First-principles data

Rb2PdO2 in Immm
functional: PBEsol
bulk modulus: 59 GPa

Mg3WPd12 in P4/mmm
functional: SevenNet-l3i5 (machine-learned potential)
bulk modulus: 144 GPa

TiIr7 in Fm-3m
functional: PET-OMat-S (machine-learned potential)
bulk modulus: 311 GPa

HfRhIn5 in P4/mmm
functional: PBEsol
bulk modulus: 95 GPa

ZrPdGe in P6_3mc
functional: r2SCAN
bulk modulus: 143 GPa

Rb2FeSe2O6 in R-3m, on the lattice of K2FeSe2O6
functional: PBEsol
bulk modulus: 76 GPa

SrRuO3 in P21/m
functional: MACE-MPA-0 (machine-learned potential)
bulk modulus: 119 GPa
measured: SrRuO3 (orthorhombic perovskite, Pnma): bulk modulus 192 GPa (powder, 300 K, high-pressure XRD equation of state)

FeCo3Ge in Cmcm
functional: SevenNet-l3i5 (machine-learned potential)
bulk modulus: 217 GPa

LaCdPSe in R-3m
functional: PBEsol
bulk modulus: 26 GPa

Fe14AlPb in Cmmm
functional: PBEsol
bulk modulus: 173 GPa

CoSnBr6 in R-3
functional: r2SCAN
bulk modulus: 28 GPa

TiO2 in Fd-3m
functional: PBEsol+D3(BJ)
bulk modulus: 98 GPa
measured: TiO2 (rutile, P42/mnm): bulk modulus 222 GPa (K' fixed at 4, high-pressure X-ray diffraction)